| crystal | symmetry | system | method | result | measured |
|---|---|---|---|---|---|
| UV2Si2C | P4/mmm, #123 | - | r2SCAN | net magnetic moment μ 0.00 μB per atom | - |
| HgGa2SeS3 | P2, #3 | - | optB86b-vdW | volume 23.4 A^3/atom | - |
| solid solution of 35 mol% GaAs in GaP, Zn-doped at a level of 10^19.25 cm⁻³, after growth at 1000 °C with anion share 0.45 | - | - | VASP (PBEsol with hybrid band edges) | log10 of the p-type carrier density in 1/cm³ 19.25; log10 of the compensating charge concentration in cm⁻³ 17.05; supersaturation Δμ -0.290 eV | - |
| C1b MnNiSb (110) | - | - | learned potential, on a structure that it relaxed and DFT didn't | MLIP adsorption energy of C (MLIP-relaxed structure, no DFT relaxation) 2.96 eV; MLIP adsorption energy of O (MLIP-relaxed structure, no DFT relaxation) -0.15 eV; E_ads(C) − E_ads(O) from an MLIP (MLIP-relaxed structure, no DFT relaxation) 3.10 eV | - |
| Ruddlesden-Popper Ba2PbO4 | I4/mmm | - | r2SCAN+rVV10 | volume 17.5 A^3/atom | volume = 17.44 Å³/atom (diffraction) |
| Ba2CdO2Br2 | C2/m | - | r2SCAN+rVV10 | mass density 5.40 g/cm^3; E_hull (compound itself excluded from the hull) -2 meV atom⁻¹; atomisation energy per atom 4.40 eV/atom | - |
| MgIn2Ga2O7 (magnesium indium gallium oxide) | P63mc, #186 | - | r2SCAN | theoretical band-gap energy 2.46 eV | - |
| CsBiCo2O6 (cesium bismuth cobalt oxide) | R-3, #148 | - | r2SCAN | mass density 5.55 g/cm^3; E_hull (compound itself excluded from the hull) 22 meV atom⁻¹; atomisation energy per atom 4.26 eV/atom | - |
| cubic PbMnO3 | - | - | r2SCAN+U | volume 11.4 A^3/atom | - |
| Rb2Re3Se6 (rubidium rhenium selenide) | C2/c, #15 | - | r2SCAN | volume 25.9 A^3/atom | - |
| TlSbO3 | P-31c | Ge on Sb's site | a hydrogen-like model (on r2SCAN+rVV10's band mass) | distance of the deepest charge transition level from the closer band edge 0.10 eV; dopant acceptor level above the valence band maximum 0.10 eV | - |
| cristobalite-like GeSe2 | I-42d, #122 | - | r2SCAN+rVV10 | net magnetic moment μ 0.00 μB per atom | - |
| Sc2O2S | P63/mmc, #194 | - | evGW0 from r2SCAN | smallest direct gap from eigenvalue self-consistent GW0 4.58 eV | - |
| Rb2In2S5 (rubidium indium sulfide) | C2/c, #15 | - | r2SCAN+rVV10 | E_f -0.95 eV/atom | - |
| face-centered cubic Ac | - | - | r2SCAN | net magnetic moment μ 0.00 μB per atom | - |
| Sc3AgO | Pm-3m | - | r2SCAN | net magnetic moment μ 0.00 μB per atom | - |
| Hg–S pair in Ga31In5N36 | - | - | VASP (PBE+U) | hole capture barrier ΔE_b 0.00588 eV; optical emission energy E_em 1.90 eV; radiative electron capture rate constant 1.74 10⁻¹³ cm³/s | - |
| TiMoS (titanium molybdenum sulfide) | P4/nmm, #129 | - | r2SCAN | net magnetic moment μ 0.00 μB per atom | - |
| RbAuF6 | R-3 | - | r2SCAN | net magnetic moment μ 0.00 μB per atom | - |
| BaTcSi (barium technetium silicide) | P4/nmm, #129 | (001) face | PBE | surface energy σ 0.16 J m⁻² | - |
| IrZnB (iridium zinc boride) | P4/nmm, #129 | - | r2SCAN | net magnetic moment μ 0.00 μB per atom | - |
| TiNb5B6S6 | P31m, #157 | - | r2SCAN | E_f -1.06 eV/atom | - |
| intermetallic MnGa4 | Im-3m, #229 | - | r2SCAN | net magnetic moment μ 0.00 μB per atom | - |
| TaO(AsO4) | P212121, #19 | - | r2SCAN | volume 15.2 A^3/atom | - |